First-principles data

| crystal | symmetry | system | observed | method | remark | result |
|---|---|---|---|---|---|---|
| Co1 O2 Zn1 | Cm | -1% biaxial strain in the (001) plane | - | DFT-PBEsol | - | volume 11.5 Å³ per atom |
| zinc tungstate | P2/c | -1.5% uniaxial strain along [100] | unstrained ZnWO4 (P2/c): volume = 11.07 Å³/atom (293 K, diffraction) | DFT (LDA) | - | volume 10.5 Å³ per atom |
| Cr2 Hf1 O5 | C2/c | - | - | PBE+U | - | lattice constant a 10.10 Å; lattice constant b 5.274 Å; lattice constant c 7.364 Å; β of the conventional cell 111.2 ° |
| Ga2 Ge3 S6 | R3m | - | - | MACE-MPA-0 (machine-learned potential) | doubtful: it includes the strain energy of another functional's geometry | formation energy -0.34 eV per atom |